Calculated properties

With GGA-PBEsol, we obtain for tetragonal ordered Mg0.5Cd0.5O in P4/mmm a cell length a of 3.201 Å, a c-axis lattice parameter of 4.525 Å, a crystallographic density Dx of 6.043 g/cc and an average distance from each atom to its closest neighbor of 2.262 Å.

With GGA-PBEsol, we obtain for rutile tungsten dioxide ((001) biaxial strain, ε∥ = +2.4%, ε⊥ = 0) (remark: doubtful) a density of states N(E) averaged over approximately EF ± 0.2 eV of 0.248 states/eV per atom.

With r²SCAN, we obtain for triclinic ordered Sn0.25Si0.25Ge0.5O2 in P-1 ((001) in-plane biaxial strain of +0.5%) a hole effective mass (harmonic mean over directions) of 1.363 m0, a strain energy of 0.535 meV per atom and an average in-plane stress (tensile positive) of 2.218 GPa.

Calculations on orthorhombic Ga2Pd2ScTa in Pmc2_1 with r²SCAN+rVV10 (remark: doubtful: it includes the strain energy of another functional's geometry) yield a formation energy from the elements of -0.61 eV per atom.

With Stillinger-Weber (force field), we obtain for tetragonal ordered CdS0.5Se0.5 in P-4m2 a mean atomic volume of 26.2 Å³ per atom.

With r²SCAN, we obtain for trigonal AlAs5Ga5Sb in P3m1 (remark: doubtful: it includes the strain energy of another functional's geometry) a formation energy from the elements of -0.42 eV per atom.

With SevenNet-l3i5 (machine-learned potential), we obtain for tetragonal LaO6RbZr2 in P4/mmm a formation energy from the elements of -3.11 eV per atom.

Calculations on orthorhombic Fe3Ni3Pt2 in Pmmm ([100], [010] shear strain component = +1.5%) with GGA-PBEsol yield a density of states N(E) averaged over approximately EF ± 0.2 eV of 0.671 states/eV per atom, an electron spin polarization in an energy window around EF of -47.01 % and a largest local magnetic moment (spin contribution) of 3.030 μ_B.

With rev-vdW-DF2, we obtain for trigonal C3Pb4Si in P3m1 (pressurized to 4 GPa) a mean atomic volume of 19.7 Å³ per atom.

Calculations on trigonal CHfMoN in P3m1 with rSCAN yield a density of states N(E) averaged over approximately EF ± 0.2 eV of 0.350 states/eV per atom and an average band velocity magnitude at EF of 3.631 10⁵ m/s.

With GGA-PBEsol, we obtain for trigonal GeC (germanium carbide) in P3m1 a mean atomic volume of 11.9 Å³ per atom.

Calculations on hexagonal MnS (manganese monosulfide) in P6_3/mmc (pressurized to 7.5 GPa) with GGA-PBEsol yield a density of states N(E) averaged over approximately EF ± 0.2 eV of 0.453 states/eV per atom, an average band velocity magnitude at EF of 2.711 10⁵ m/s and a largest local magnetic moment (spin contribution) of 2.255 μ_B. As measured, MnS (α, Fm-3m) at ambient pressure has an ordered moment of 5 μB (for Mn, low temperature, neutron diffraction).

With r²SCAN, we obtain for KNa2LiO2 in I4mm a mean atomic volume of 16.1 Å³ per atom.

With HSEsol, we obtain for tetragonal O4Sn3Zn in I4mm (+2% [001] uniaxial strain) (remark: doubtful: the k-points may have missed a band edge, or a crossing of bands) a calculated direct band gap of 2.675 eV.

Calculations on CuS in P63/mmc (on the lattice of CuSe) with PBE+D3(BJ) yield a density of states N(E) averaged over approximately EF ± 0.4 eV of 0.401 states/eV per atom.

Calculations on tetragonal BiO2 (bismuth tetroxide) in P4_2/mnm (initial structure: Imma) with MACE-MPA-0 (machine-learned potential) yield a mean atomic volume of 15.9 Å³ per atom. Experimentally, BiO2 (P21/m) has a volume of 23.80 Å³/atom (298 K, diffraction).

With MACE-MPA-0 (machine-learned potential), we obtain for orthorhombic NbO8Ti3 in C222 ((001) in-plane biaxial strain of +1%) a strain energy of 1.372 meV per atom and an average in-plane stress (tensile positive) of 1.775 GPa.

With DFT-LDA, we obtain for tetragonal IrO2 (iridium dioxide) in P4_2/mnm (remark: without LO-TO splitting) a highest optical phonon frequency at Γ of 791 cm^-1. When it is measured, the highest zone-centre phonon is 752 cm⁻¹ (rutile, A1g, highest of Raman-active modes only, Raman scattering).

Calculations on rhombohedral Cu2O6SnTi in R3 with mBJ yield a largest local magnetic moment (spin contribution) of 0.809 μ_B.

Calculations on LiCrPBr in P3m1 with GGA-PBEsol yield a mean atomic volume of 17.4 Å³ per atom.

With rev-vdW-DF2, we obtain for tetragonal BrClH2Sr2 in P4mm a calculated direct band gap of 3.937 eV.

Calculations on orthorhombic Mn2Nb2ScTa in Imm2 with r²SCAN (remark: doubtful: it includes the strain energy of another functional's geometry) yield a formation energy from the elements of 0.16 eV per atom.

With DFT-LDA, we obtain for trigonal MoSSe in P3m1 ((0001) in-plane biaxial strain of +1.5%) a calculated bandgap of 0.30 eV. Experiment gives MoSSe (P3m1) a band gap of 1.96 eV (film, 1 layer, 13 K, scanning tunnelling spectroscopy).

Calculations on Mg6SSe4Te in P3m1 with HSE03 yield a calculated bandgap of 2.18 eV.

Calculations on orthorhombic ordered Sn0.5Ge0.5O2 in Cmmm (+2.4% [010] uniaxial strain) with GGA-PBE yield a mean atomic volume of 11.4 Å³ per atom.

Calculations on PdNiSi2 in Pmc21 with PW91 yield a density of states N(E) averaged over approximately EF ± 0.2 eV of 0.261 states/eV per atom.

With DFT-LDA, we obtain for CdI2-type titanium ditelluride a frequency of the lowest Γ-point optical mode (negative values denote imaginary frequencies) of 103.4 cm^-1.

With HSE03, we obtain for rhombohedral C2CdMnO6 in R-3 a magnetic moment of 0.50 μ_B/atom.

Calculations on tetragonal ordered CsPbCl1.5I1.5 in P-4m2 with r²SCAN yield an effective mass of electrons of 0.38 m0.

With PBE+D4, we obtain for tetragonal ordered AlP0.5As0.5 in P-4m2 a C33 of 118.8 GPa, a C44 of 57.08 GPa, a ν (Hill average) of 0.272, an empirically estimated Vickers hardness of 6.601 GPa, a longitudinal wave speed cL in a polycrystal of 6.712 km/s and a polycrystalline transverse sound velocity of 3.758 km/s.

Calculations on hexagonal C3TaV2 in P-6m2 (lattice parameters set to TaNb2C3 values) with GGA-PBEsol yield a calculated bandgap of 0.00 eV.

Calculations on Cu2BiSb in P-6m2 (-3% biaxial strain in the (0001) plane) with GGA-PBE yield a cell length a of 4.180 Å, a c-axis lattice parameter of 5.340 Å, a crystallographic density Dx of 9.407 g/cc, an average distance from each atom to its closest neighbor of 2.653 Å, a shortest bond length from Sb to its first coordination sphere of 2.729 Å and a longest center-to-vertex distance in the Sb coordination polyhedron of 2.729 Å.